Computed values

LiAlSe2 (I-42d) by HSEsol => theoretical minimum direct energy gap 3.80 eV, theoretical E_g^SOC 3.70 eV, ρ 3.51 g/cm3, energy relative to competing phases -75 meV atom⁻¹; vs observed: LiAlSe2 (Pna21): band gap = 3.6 eV (powder, optical band gap)
YMnInO5 (Pnma) by r2SCAN+U => theoretical minimum direct energy gap 1.39 eV
SnCa2PF3 (P-3m1, No. 164) by r²SCAN => theoretical minimum direct energy gap 2.01 eV
Cu3BaO4 (Cmmm, No. 65) by HSE06 => theoretical minimum direct energy gap 3.32 eV, ρ 5.41 g/cm3, energy relative to competing phases -20 meV atom⁻¹
HfAl2Te5 (C2/m, No. 12) by r2SCAN+rVV10 => theoretical minimum direct energy gap 0.54 eV
Sr2RuH6 (Fm-3m) by r2SCANh => theoretical minimum direct energy gap 3.45 eV, ρ 4.30 g/cm3, energy relative to competing phases -297 meV atom⁻¹; vs observed: density = 4.25 g/cm³ (fluorite-type metal lattice)
LaRb3F6 (P21/c, No. 14) by PBE0 => theoretical minimum direct energy gap 8.76 eV, ρ 3.71 g/cm3, energy relative to competing phases 17 meV atom⁻¹
Sr4Fe6O12Te (I-43m) by HSE06 => theoretical minimum direct energy gap 3.44 eV, theoretical E_g^SOC 3.25 eV
GaGeCO6 (Cmce) by r2SCAN+rVV10 => theoretical minimum direct energy gap 2.64 eV
SrGeO2 (P1, No. 1) by r²SCAN => theoretical minimum direct energy gap 0.26 eV
TiAl2Sr2O7 (P-421m, No. 113) by HSE06 => theoretical minimum direct energy gap 5.50 eV
CoBa4S5 (Pnma, No. 62) by r²SCAN => theoretical minimum direct energy gap 1.47 eV